Task: estimate the HSE result for LuCuS2 (P21/c).
Answer: computed min. direct gap 2.38 eV

Q: What does GGA-PBE give for KRhSe₂ (R3̄m, no. 166)?
A: The computed min. direct gap is 0.91 eV.

Q: What does r²SCAN+D4 give for C5H4O2S2 (P-1)?
A: The computed min. direct gap is 2.93 eV.

Q: What does r²SCAN give for CsCl3 (P4/mmm)?
A: The computed min. direct gap is 2.34 eV.

Q: What does r²SCAN give for Ba2ThGeO6 (Fm-3m)?
A: The computed min. direct gap is 5.00 eV.

In the lab, B2K3O12Ta3 (P-62m) shows a band gap of 4.0 eV (tungsten bronze) and a density of 5.61 g/cm³ (single crystal, measured density).
Task: estimate the HSE result for B₂K₃O₁₂Ta₃ (P6̄2m, no. 189).
Answer: computed min. direct gap 4.39 eV, mass density 5.55 g/cm3 and decomposition energy ΔEd (compound minus competing phases) -19 meV atom⁻¹

Q: What does r²SCAN+U give for Cl₇Co₂Fe (P1, no. 1)?
A: The computed min. direct gap is 1.61 eV.

Q: What does HSE give for ClSSb (Pnma, no. 62)?
A: The computed min. direct gap is 2.52 eV.

Measurements on Ge2Sb2Te4Se (alloy, R-3m) find a band gap of 0.59 eV (film, FTIR reflectance and ellipsometry).
Q: What does HSE give for Ge2Sb2Te4Se (P3m1)?
A: The computed min. direct gap is 0.74 eV.

Task: estimate the HSE result for CsZnScS3 (Cmcm).
Answer: computed min. direct gap 3.24 eV

Q: What does HSE give for InIr₃S₆ (R3, no. 146)?
A: The computed min. direct gap is 2.02 eV.

Q: What does HSE give for Cl₆K₂Ru (I4/mmm, no. 139)?
A: The computed min. direct gap is 1.83 eV.

Task: estimate the HSE result for CsO₄SrTa (Cmcm, no. 63).
Answer: computed min. direct gap 4.20 eV and mass density 7.21 g/cm3

In experiments on ITl (Cmcm), the band gap is 2.8 eV. In experiments on ITl (phase not stated), the density is 7.1 g/cm³ (one of two forms listed, form not named).
Q: What does HSEsol give for NaCl-type ITl?
A: The computed min. direct gap is 2.44 eV, the mass density is 6.60 g/cm3 and the decomposition energy ΔEd (compound minus competing phases) is -151 meV atom⁻¹.

Q: What does HSE give for AgReO4 (C2/m)?
A: The computed min. direct gap is 4.30 eV.

Measurements on Nb2O11SrV2 (Cm) find a band gap of 2.01 eV (powder, UV-vis diffuse reflectance).
Task: estimate the HSE result for Nb₂O₁₁SrV₂ (R3̄m, no. 166).
Answer: computed min. direct gap 3.58 eV

Task: estimate the HSE result for Ba₂BrO₃Tl (P6₃/mmc, no. 194).
Answer: computed min. direct gap 3.41 eV

Q: What does HSE give for Cs₂F₆GaLi (P3̄m1, no. 164)?
A: The computed min. direct gap is 8.81 eV.

Q: What does r²SCAN+rVV10 give for As₂CoCs₂ (Amm2, no. 38)?
A: The computed min. direct gap is 0.29 eV.

Task: estimate the HSE result for AgF₅K₄ (Immm, no. 71).
Answer: computed min. direct gap 4.60 eV, mass density 3.23 g/cm3 and decomposition energy ΔEd (compound minus competing phases) 8 meV atom⁻¹

Q: What does HSE give for AlClGeSr (P3m1, no. 156)?
A: The computed min. direct gap is 1.94 eV, the mass density is 3.46 g/cm3 and the decomposition energy ΔEd (compound minus competing phases) is 209 meV atom⁻¹.

Q: What does HSE give for F₂Tl (P4/mmm, no. 123)?
A: The computed min. direct gap is 2.78 eV, the mass density is 8.27 g/cm3 and the decomposition energy ΔEd (compound minus competing phases) is 81 meV atom⁻¹.

Task: estimate the HSEsol result for BaHg₃S₄ (I222, no. 23).
Answer: computed min. direct gap 2.51 eV, computed band-gap energy (incl. SOC) 2.07 eV, mass density 6.93 g/cm3 and decomposition energy ΔEd (compound minus competing phases) 17 meV atom⁻¹

Q: What does HSE give for MgGa2S4 (I-4)?
A: The computed min. direct gap is 3.91 eV.

Task: estimate the HSE result for Hf₂LuO₆Rb (P2₁/m, no. 11).
Answer: computed min. direct gap 5.86 eV

Q: What does rev-vdW-DF2 give for CLu₄O₂Se₂ (R3̄m, no. 166)?
A: The computed min. direct gap is 0.95 eV.

Task: estimate the HSE result for HfS₂Se₄Zr₂ (P3m1, no. 156).
Answer: computed min. direct gap 1.65 eV

Task: estimate the HSE result for LiPSr (P6̄m2, no. 187).
Answer: computed min. direct gap 1.76 eV

Q: What does r²SCANh give for AlIrZnZr (F4̄3m, no. 216)?
A: The computed min. direct gap is 1.50 eV and the mass density is 9.86 g/cm3.

Q: What does HSE give for I₃Zr (C2/m, no. 12)?
A: The computed min. direct gap is 1.26 eV.

Q: What does HSE give for LiHCO₃ (Cc, no. 9)?
A: The computed min. direct gap is 7.80 eV, the mass density is 1.95 g/cm3 and the decomposition energy ΔEd (compound minus competing phases) is 28 meV atom⁻¹.

Q: What does HSE give for Cs₂Pd₃S₄ (Fmmm, no. 69)?
A: The computed min. direct gap is 2.49 eV.